First-principles data

According to r²SCAN+D3(BJ), ordered MoS₀.₅SeTe₀.₅ [R3m, #160] (-2.4% isotropic strain within the (0001) plane) has a strain perpendicular to the (0001) plane of 1.440 %.

At the DFT (r2SCAN) level, W₂InScO₈ [P3̄m1, #164] (at 6 GPa) shows an a of 5.720 Å, a c-axis length of 6.785 Å, a mass density of 5.662 g/cm3, an average nearest-neighbor distance ⟨dNN⟩ of 1.865 Å, a shortest center-to-vertex distance in the O coordination polyhedron of 1.742 Å and a longest O–X distance (X = first-shell neighbor) of 1.778 Å.

According to hybrid DFT (HSE06), Mg₃BN₃ (magnesium boronitride) [P4/mmm, #123] (+1.5% isotropic strain within the (001) plane) has a theoretical bandgap energy of 1.2 eV.

At the vdW-DF3-opt1 level, Ag₅La [P6/mmm, #191] shows a formation enthalpy of -0.2 eV per atom.

According to DD-RSH-CAM, InGa2P2As [I-4m2] (at 6 GPa) has a theoretical smallest direct gap of 1.921 eV.

At the PET-OMat-S (machine-learned potential) level, ordered Ba₀.₅Sr₀.₅Ag₂ [Immm, #71] shows a bulk modulus K of 33 GPa.

According to DFT-PBEsol, ZrTi3Si4 [Cm] (remark: without LO-TO splitting) has a highest phonon wavenumber at q = 0 (without LO–TO splitting) of 470 1/cm.

According to OFR2, 4H-carborundum has an atomic volume of 10 Å3/atom. Measurements on SiC (R3m) find a volume of 10.34 Å³/atom (diffraction).